First-principles data

Crystal & Space group & Case & lab value & Functional & Remark & Result \\
\hline
Li2CaGeO4 & I-42m & - & - & DFT-r2SCAN & - & highest piezoelectric coupling k² for thickness-longitudinal vibration 7.8 %; maximum longitudinal piezoelectric coefficient d33 11.4 pC/N; piezoelectric coefficient e33 along the direction of its maximum 1.08 C/m²; largest thin-film transverse piezoelectric coefficient e31,f 1.75 C/m²; highest longitudinal piezoelectric g constant 109.2 mV m/N; (e31,f²/ε)_max 29.2 GPa \\
PmMgIn2 & Fm-3m & - & - & r²SCAN+rVV10 & - & bulk modulus 55 GPa \\
tricalcium aluminate (Ca3Al2O6) & I4/mmm & - & - & Boltzmann equation in r²SCAN & - & ratio of coherence conductivity κc to total lattice thermal conductivity κL at 300 K (BTE with the r2SCAN functional) 11.05 %; max-to-min anisotropy ratio of the phonon thermal conductivity at 300 K from r²SCAN BTE calculations 1.80; lowest directional κL at 300 K (r2SCAN) 4.67 W m-1 K-1; mean relative phonon linewidth at 300 K (BTE, r2SCAN) 2.70 %; average lattice thermal conductivity at 300 K from the Boltzmann transport equation with r2SCAN 7.18 W m-1 K-1 \\
chalcopyrite copper aluminum ditelluride & - & - & band gap 2.18 eV (single crystal, 80 K, absorption edge from transmission and reflection) & DD-RSH-CAM with spin-orbit coupling & - & theoretical band gap Eg 2.33 eV \\
ZnAl2O4 spinel & Fd-3m & - & shear modulus 95.1 GPa (gahnite, Voigt-Reuss-Hill average, Brillouin scattering), Young's modulus 242 GPa (spinel, ceramic, fully dense) & DFT-r2SCAN & - & shear modulus G 110 GPa; Young's modulus 282 GPa \\
Mg2GeO4 & P4122 & no spin & Mg2GeO4 (Pnma): bulk modulus 124.6 GPa (powder, synchrotron XRD in a diamond-anvil cell) & DFT-r2SCAN & - & bulk modulus 168 GPa \\
La2Al3Sn & P6/mmm & - & - & DFT-r2SCAN & - & mass per unit volume 5.03 g/cm3; energy above the lowest-energy combination of other phases 1 meV per atom; atomization energy per atom 4.28 eV atom⁻¹; total density of states (TDOS) at EF 0.42 per eV per atom \\
Ba3Cd5 & P6_3/mmc & - & - & DFT-r2SCAN & - & r2SCAN square-wire resistivity ρ (w = 8 nm, T = 300 K, any SOC correction included) 80.9 μΩ·cm; electron transport relaxation time τtr at 300 K (Drude model, r2SCAN, incl. any SOC correction) 5.4 fs; phonon contribution to the resistivity at 77 K from Ziman's formula with the r2SCAN functional and any spin-orbit coupling (SOC) correction 20.73 μΩ·cm; bare plasma frequency from the r2SCAN functional, after any correction for spin-orbit effects 3.22 eV; (1/ρ)(dρ/dT) of the phonon-limited resistivity at 300 K in r2SCAN with any SOC correction 0.338 % per K; ratio of the resistivity along the least conductive direction to that along the most conductive 3.57 \\
Sc2InAl & P4/mmm & - & - & DFT-r2SCAN & - & shear modulus G 43 GPa; Young's modulus 109 GPa \\
ZnBe3Te4 & I-42m & temperature: 600, bands: hse06, carriers: electrons, doping: 19 & - & r²SCAN's bands fitted to HSE06's (with spin-orbit coupling) & - & energy gap Eg of the band structure used, at the HSE06+SOC level 2.41 eV \\
sodium tellurate dihydrate (Na2H4TeO6) & C2/c & - & - & r²SCAN, of the electrons alone, at long wavelengths & - & optical anisotropy Δn 0.114; index of refraction (n) 1.613 \\
Cd2GeSiAs4(100) & I-4 & - & - & r²SCAN+rVV10 & - & γ_surf 0.88 J/m2 \\
In2GeTe6 & C2/c & - & - & r²SCAN, of the electrons alone, at long wavelengths & - & optical anisotropy Δn 0.928; index of refraction (n) 3.321 \\
AgIn3Sb2Se2 & P-4m2 & - & - & Boltzmann equation in r²SCAN+rVV10 & without scattering by electrons & max-to-min anisotropy ratio of the phonon thermal conductivity at 300 K from r²SCAN BTE calculations 2.50; lowest directional κL at 300 K (r2SCAN, phonon BTE) 0.73 W m-1 K-1; average lattice thermal conductivity at 300 K (r2SCAN+rVV10) 1.47 W m-1 K-1 \\
α-bismuth triborate & C2 & - & - & DFT-HSE06 & - & κph(300 K) along a from HSE06 Boltzmann transport calculations 6.27 W m-1 K-1; lattice thermal conductivity κb at 300 K from HSE06 BTE calculations 3.10 W m-1 K-1; HSE06 κph(300 K) along the crystallographic c axis from the Peierls–Boltzmann equation 2.64 W m-1 K-1; MFP below which phonons contribute 50% of κ_lat at 300 K (HSE06, BTE) 9.4 nm; isotropic average of κl at 300 K in the absence of isotopic disorder (HSE06 Boltzmann transport calculation) 3.76 W m-1 K-1; proportion of heat-carrying phonon scattering due to 4-phonon interactions at 300 K (Peierls-Boltzmann equation, HSE06 hybrid functional) 29.7 % \\
La6MoO12 & R-3 & - & - & DFT-HSE06 & - & theoretical minimum vertical gap between the valence and conduction bands 3.72 eV \\